Computed values

We ran PBE on CoPtNi2 (R-3m, No. 166) and found that its net moment is 0.8 μB/atom. When GeSnSeTe (P-6m2, No. 187) is calculated with rev-vdW-DF2 (remark: doubtful: the gap is so narrow that the bands may be crossed or inverted), the calculated band gap is 0.0 eV. When matlockite-type LaOCl (under biaxial strain of +3% in the (100) plane) is calculated with HSE06@PBE, the calculated smallest direct gap is 6.557 eV. When SrHfCO (R3m) (-1.6% biaxial strain in the (0001) plane) is calculated with r2SCAN+rVV10, the calculated band gap is 1.0 eV. When Lu2CdS4 thiospinel is calculated with LAK, the hole mass (harmonic mean over directions) is 0.519 m_e. Experimentally, Ti (P63/mmc) has a plasma energy of 2.52 eV (Drude fit by eye to infrared optical constants). We ran rev-vdW-DF2 on face-centered cubic Ti and found that its density of states within about 0.2 eV of the Fermi level is 1.684 states/eV per atom, its mean Fermi velocity is 3.518 10⁵ m/s, its Drude plasma energy (mean over directions) is 5.994 eV and its resistivity times mean free path, ρλ (mean over directions) is 5.261 10⁻¹⁶ Ω m². We ran PBE on Sr2RuPbO6 (P4/mmm, No. 123) and found that its density is 6.624 g/cm³, its mean distance to the nearest neighbour is 2.185 Å, its lattice constant a is 4.166 Å, its lattice constant c is 8.371 Å and its mean distance from the Pb site to its 6 nearest neighbours is 2.144 Å. We ran vdW-DF-cx on Pb2LaNbO6 (Pmm2, No. 25) (remark: doubtful: it includes the strain energy of another functional's geometry) and found that its energy of formation is -2.3 eV/atom. When Tl5Ga3 (C2/m) is calculated with PBE (remark: doubtful: it includes the strain energy of another functional's geometry), the energy of formation is 0.1 eV/atom. We ran r2SCAN+rVV10 on InTaS2Se2 (Pm, No. 6) ((100) plane strained biaxially by +1%, remaining dimensions unchanged) and found that its calculated smallest direct gap is 0.584 eV. When ScN (Fm-3m) is measured, the highest zone-centre phonon is 340.7 cm⁻¹ (film, spectroscopic ellipsometry). We ran revPBE+D3(BJ)-ATM on layered hexagonal ScN (-3% uniaxial strain parallel to [0001]) (remark: without LO-TO splitting) and found that its top optical phonon is 550 cm-1. When MgGe2HfO5 (P3m1) is calculated with LDA (remark: doubtful: it includes the strain energy of another functional's geometry), the energy of formation is -2.3 eV/atom.